First-principles data

Rb4HfTe4 (I-42m) by GGA-PBEsol -> mean atomic volume 57.3 Å3/atom
trigonal ZnPb₃SeTe₃ (P3m1, trigonal) by r²SCAN -> mean atomic volume 39.3 Å3/atom
monoclinic RuTiZrHfN₄ (P2/m, monoclinic), +3% biaxial strain parallel to (001) by r²SCAN -> mean atomic volume 11.1 Å3/atom
orthorhombic AlPd₃Ag₅ (Imm2, orthorhombic), -2.4% biaxial strain parallel to (010) by GGA-PBEsol -> mean atomic volume 15.4 Å3/atom
HfPdNiGa (F-43m) by LDA -> mean atomic volume 14.4 Å3/atom
Pt3Pd2Cu (P-3m1), at 3 GPa by r²SCAN -> mean atomic volume 14.5 Å3/atom
monoclinic SnAl₂ZnN₄ (Pm, monoclinic), ordering with Pm symmetry, 62% of pairs unlike by r2SCAN+D3(BJ) -> mean atomic volume 11.8 Å3/atom
Fe3In2B2 (Cmmm), spins ferromagnetic by GGA-PBEsol -> mean atomic volume 11.7 Å3/atom
orthorhombic Ga₂Ru₃B₂ (Cmmm, orthorhombic) by r²SCAN -> mean atomic volume 11.3 Å3/atom
trigonal MoTiNbS₆ (P3m1, trigonal) by rev-vdW-DF2 -> mean atomic volume 18.5 Å3/atom
orthorhombic Sn₂Pt₄LuLa₃ (Amm2, orthorhombic) by PET-OMat-S (machine-learned potential) -> mean atomic volume 24.0 Å3/atom
MoPd (Pmma), +4.5% biaxial strain in the (100) plane by r²SCAN -> mean atomic volume 15.9 Å3/atom
orthorhombic Cu₂La₂O₅ (Pbam, orthorhombic), -2.4% biaxial strain parallel to (001) by r²SCAN -> mean atomic volume 12.0 Å3/atom [measured: unstrained Cu2La2O5 (Pbam): volume 12.44 Å³/atom (10 K, diffraction)]
cubic La₂CaO₄ (Fd3̄m, cubic) by MACE-MPA-0 (machine-learned potential) -> mean atomic volume 18.9 Å3/atom
fct PtFe by PET-OMat-S (machine-learned potential) -> mean atomic volume 14.0 Å3/atom [measured: volume 13.70 Å³/atom (diffraction)]
rhombohedral Ag₅Ti₂ (R3̄m, rhombohedral) by MACE-MPA-0 (machine-learned potential) -> mean atomic volume 17.9 Å3/atom
triclinic InHgAgTe₃ (P1, triclinic), ordering with Cm symmetry, 71% of pairs unlike by PET-OMat-S (machine-learned potential) -> mean atomic volume 35.8 Å3/atom
orthorhombic SiI₃F (Pnma, orthorhombic), under an applied pressure of 4.5 GPa by HSE06+D3(BJ) -> mean atomic volume 28.1 Å3/atom
CaZrTi2O7 (C2) by HSE -> mean atomic volume 14.0 Å3/atom
monoclinic TiSc₂CaP₄ (P2/m, monoclinic) by MACE-MPA-0 (machine-learned potential) -> mean atomic volume 19.0 Å3/atom
cubic GaLiK₂F₆ (Fm3̄m, cubic) by PET-OMAD-S+D3(BJ) (machine-learned potential) -> mean atomic volume 12.1 Å3/atom
tetragonal Mg₂SnSr₂Se₅ (I4mm, tetragonal) by GGA-PBEsol -> mean atomic volume 25.9 Å3/atom
Nb (Im-3m), -1% uniaxial strain along [001] by GGA-PBEsol -> mean atomic volume 17.5 Å3/atom [measured: unstrained Nb (Im-3m): volume 18.56 Å³/atom (diffraction)]
orthorhombic ordered Hg₀.₆Zn₀.₄Se₀.₄Te₀.₆ (Imm2, orthorhombic) by GGA-PBEsol -> mean atomic volume 29.4 Å3/atom
rhombohedral Ge₅Si₈C (R3m, rhombohedral) by LDA -> mean atomic volume 18.9 Å3/atom
tetragonal TaZr₄N₄ (I4/m, tetragonal) by r²SCAN -> mean atomic volume 13.0 Å3/atom
trigonal Mo₂Al₃Nb₄ (P3̄m1, trigonal) by r2SCAN+SOC -> mean atomic volume 16.6 Å3/atom
Cr2OSBr2 (Pmmn), at 0.5 GPa by r2SCAN+rVV10 -> mean atomic volume 19.8 Å3/atom
trigonal ordered In₀.₇₅Al₀.₂₅P₀.₅Sb₀.₅ (P3m1, trigonal) by r²SCAN -> mean atomic volume 28.8 Å3/atom
cubic Ru₂TaMg (Fm3̄m, cubic) by PET-OMat-S (machine-learned potential) -> mean atomic volume 15.4 Å3/atom
rhombohedral PdSrBr₆ (R3̄, rhombohedral) by r²SCAN -> mean atomic volume 30.7 Å3/atom
orthorhombic Sn₄Mn₄YSm₂ (Immm, orthorhombic) by GGA-PBEsol -> mean atomic volume 21.7 Å3/atom